Computed values

Task: estimate the r²SCAN+D3(BJ)-ATM result for β-GaAlO3 (+3.6% biaxial strain parallel to (010)).
Answer: computed Eg (direct) 4.042 eV
In the lab, GaAlO3 (alloy, R-3c) shows a band gap of 6.45 eV (film, XPS energy-loss onset).

Q: What does RPBE give for an isolated sheet of Hf3S5Se (biaxial in-plane strain ε = -0.75%)?
A: The electron effective mass m* is 0.43 m₀.

Task: estimate the SCAN result for cubic CaVO3 (Pm-3m).
Answer: computed VBM–CBM gap 0.0 eV

Q: What does PBE+D3(BJ) give for Mo3ReS6Se2 (P3m1)?
A: The volume per atom is 18 Å³ per atom.

Task: estimate the MACE-MPA-0 (machine-learned potential) result for MnFeNi2 (Pmmm).
Answer: bulk modulus K 153 GPa

Task: estimate the HSE06 result for HfZr2TiO8 (C222).
Answer: computed VBM–CBM gap 4.6 eV

Q: What does PBE give for TiWN2 (P-6m2) (-1% biaxial strain in the (0001) plane) (remark: doubtful: the average over energy may be far from the value at the Fermi level itself, and can even change the other way)?
A: The electronic density of states near the Fermi level (within about 0.2 eV) is 0.379 states/eV per atom.

Task: estimate the MACE-MPA-0+D3(BJ) (machine-learned potential) result for Zn3Te2S (Cmc21).
Answer: bulk modulus K 56 GPa

Q: What does PBE give for tetragonal tungsten trioxide (P4/nmm)?
A: The computed VBM–CBM gap is 0.6 eV.
In the lab, WO3 (P21/c) shows a band gap of 2.8 eV (n-type).

Task: estimate the LDA result for Hg2GeSe4 (I-4) (+0.5% biaxial strain parallel to (100)).
Answer: E_strain 0.179 meV/atom and avg. in-plane stress (+ = tension) 0.225 GPa

Q: What does PBE give for FeCoO3 (R-3)?
A: The volume per atom is 9 Å³ per atom.

Task: estimate the HSE06@PBE result for a sheet of WS2.
Answer: conduction band minimum below the vacuum level 3.4 eV

Task: estimate the GW (G₀W₀@PBE) result for cubic zirconia (Fm-3m).
Answer: computed Eg (direct) 5.120 eV
In experiments on ZrO2 (monoclinic, P21/c), the smallest direct gap is 5.3 eV (electron energy loss spectroscopy).

Task: estimate the PBEsol result for Bi2TaNbO8 (Pm).
Answer: volume per atom 14 Å³ per atom

Task: estimate the PBEsol result for AgAuSn (I4/mmm) (remark: without LO-TO splitting).
Answer: maximum zone-center phonon frequency (no LO-TO splitting) 149 1/cm

Task: estimate the PBEsol result for Sr2ZrRuO6 (I4/m) (pressurized to 1.5 GPa).
Answer: volume per atom 13 Å³ per atom